Computed values

Task: estimate the MACE-MPA-0 (machine-learned potential) result for calcite-type iron(III) borate (under uniaxial strain of +1.6% in the [0001] direction) (remark: not the ground state).
Answer: elastic strain energy 1.346 meV per atom and uniaxial normal stress (compression negative) 2.862 GPa

Q: What does HSE06@PBE give for MgCdGe2O4 in P4mm?
A: The calculated bandgap energy is 1.33 eV.

Q: What does DFT-PBE give for vanadyl molybdate in I4mm?
A: The mean atomic volume is 16.7 A^3/atom.
Experiment gives VMoO5 (P4/n) a volume of 13.30 Å³/atom (diffraction).

Q: What does DFT-r2SCAN give for HgScF$_{4}$ in R$\bar{3}$m?
A: The density of states within about 0.2 eV of the Fermi energy is 0.150 states/eV per atom.